r²SCAN+U run on Sr16Cu8O23 (space group P-1) finished: maximum sphere-projected spin moment = 0.54 Bohr magnetons
r2SCAN meta-GGA run on UFeGa₅ (space group P4/mmm) finished: maximum sphere-projected spin moment = 2.26 Bohr magnetons
r²SCAN+U run on Cs₄Fe₂O₅ (space group C2/c) finished: maximum sphere-projected spin moment = 3.61 Bohr magnetons, energy by which the best altermagnetic configuration is favored over the best non-altermagnetic one = -78 meV per magnetic atom
r2SCAN meta-GGA run on CmTiO₃Cl (space group C2/m) finished: maximum sphere-projected spin moment = 6.26 Bohr magnetons
r2SCAN meta-GGA run on AgCrO₄ (space group P2₁/c) finished: maximum sphere-projected spin moment = 0.34 Bohr magnetons
r2SCAN meta-GGA run on NaCm(CO₃)₂ (space group Pmc2₁) finished: maximum sphere-projected spin moment = 6.54 Bohr magnetons, energy by which the best altermagnetic configuration is favored over the best non-altermagnetic one = -0.6 meV per magnetic atom
r²SCAN+U run on SrFe₂IrO₆(O₂) (space group P-1) finished: maximum sphere-projected spin moment = 3.77 Bohr magnetons
r²SCAN+rVV10 run on NpO₂Br₂ (space group I4/mmm) finished: maximum sphere-projected spin moment = 1.14 Bohr magnetons
r²SCAN+rVV10 run on RbOsCl₂F₆ (space group Pmmn) finished: maximum sphere-projected spin moment = 1.37 Bohr magnetons
r2SCAN meta-GGA run on CaY₈ (space group I4/mmm) finished: maximum sphere-projected spin moment = 0.55 Bohr magnetons
r2SCAN meta-GGA run on CuVS₂ (space group R3m) finished: maximum sphere-projected spin moment = 1.18 Bohr magnetons
r2SCAN meta-GGA run on Zr₂Co₂Ga (space group C2/c) finished: maximum sphere-projected spin moment = 0.95 Bohr magnetons, mean spin splitting ⟨ΔEs⟩ of the filled bands (topmost 1 eV) = 0.086 eV, average spin splitting within 1 eV above the conduction band minimum = 0.068 eV, maximal spin polarization P of the charge current = 8 %, energy by which the best altermagnetic configuration is favored over the best non-altermagnetic one = 7.7 meV per magnetic atom
r2SCAN meta-GGA run on Cs₄RuO₅ (space group C2) finished: maximum sphere-projected spin moment = 0.87 Bohr magnetons
r2SCAN meta-GGA run on ScCoIn2 (space group Cmcm) finished: maximum sphere-projected spin moment = 1.29 Bohr magnetons
r2SCAN meta-GGA run on La₅Co₂Au (space group I4/mcm) finished: maximum sphere-projected spin moment = 1.03 Bohr magnetons, energy by which the best altermagnetic configuration is favored over the best non-altermagnetic one = -31 meV per magnetic atom
r²SCAN+rVV10 run on ScPuBr₄ (space group P-1) finished: maximum sphere-projected spin moment = 5.33 Bohr magnetons
r2SCAN meta-GGA run on Cr₂NiPt₆ (space group Fmmm) finished: maximum sphere-projected spin moment = 2.77 Bohr magnetons
r²SCAN+U run on Ba2NiPoO6 (space group C2/m) finished: maximum sphere-projected spin moment = 1.65 Bohr magnetons
r2SCAN meta-GGA run on Pd(BF4)F (space group P4/n) finished: maximum sphere-projected spin moment = 1.35 Bohr magnetons
r²SCAN+U+rVV10 run on Ca₃Fe₂O₅Br₂ (space group I4/mmm) finished: maximum sphere-projected spin moment = 3.76 Bohr magnetons
r2SCAN meta-GGA run on Zr₂MnIr (space group P4/mmm) finished: maximum sphere-projected spin moment = 3.44 Bohr magnetons
r2SCAN meta-GGA run on EuFe2As2 (space group I4/mmm) finished: maximum sphere-projected spin moment = 6.83 Bohr magnetons [experimental value: ordered moment 6.8 μB (for Eu, in the orthorhombic phase that it takes on cooling)]
r2SCAN meta-GGA run on FeCoAs (space group P-62m) finished: maximum sphere-projected spin moment = 2.81 Bohr magnetons
r2SCAN meta-GGA run on CuMnIO6 (space group P42nm) finished: maximum sphere-projected spin moment = 3.19 Bohr magnetons, mean spin splitting ⟨ΔEs⟩ of the filled bands (topmost 1 eV) = 0.046 eV, average spin splitting within 1 eV above the conduction band minimum = 0.063 eV, energy by which the best altermagnetic configuration is favored over the best non-altermagnetic one = 9.9 meV per magnetic atom
r²SCAN+U run on CaNiVO(PO₄)₂ (space group Pnma) finished: maximum sphere-projected spin moment = 1.71 Bohr magnetons, energy by which the best altermagnetic configuration is favored over the best non-altermagnetic one = -0.9 meV per magnetic atom
r2SCAN meta-GGA run on Sc₆AgGa₂ (space group P4₂/mnm) finished: maximum sphere-projected spin moment = 0.24 Bohr magnetons, energy by which the best altermagnetic configuration is favored over the best non-altermagnetic one = -5.1 meV per magnetic atom
r2SCAN meta-GGA run on Ti₂Fe₄Ga₃ (space group P-3m1) finished: maximum sphere-projected spin moment = 2.09 Bohr magnetons
r2SCAN meta-GGA run on Ca₂GdRuO₆ (space group Pc) finished: maximum sphere-projected spin moment = 6.85 Bohr magnetons, mean spin splitting ⟨ΔEs⟩ of the filled bands (topmost 1 eV) = 0.027 eV, average spin splitting within 1 eV above the conduction band minimum = 0.017 eV
r2SCAN meta-GGA run on CrRuRh₂ (space group Pmm2) finished: maximum sphere-projected spin moment = 2.62 Bohr magnetons
r2SCAN meta-GGA run on Hf4CoAu (space group P4/mmm) finished: maximum sphere-projected spin moment = 1.39 Bohr magnetons
r2SCAN meta-GGA run on MnPd₈Ga₂ (space group C2/m) finished: maximum sphere-projected spin moment = 4.16 Bohr magnetons
r2SCAN meta-GGA run on MnRhPdAl (space group I-4m2) finished: maximum sphere-projected spin moment = 3.97 Bohr magnetons